DFT results

crystal & functional & volume [Å³ per atom] & experiment \\
\hline
anti-rutile dititanium nitride & DFT (PBEsol) & 12.0 & volume = 12.37 Å³/atom (diffraction) \\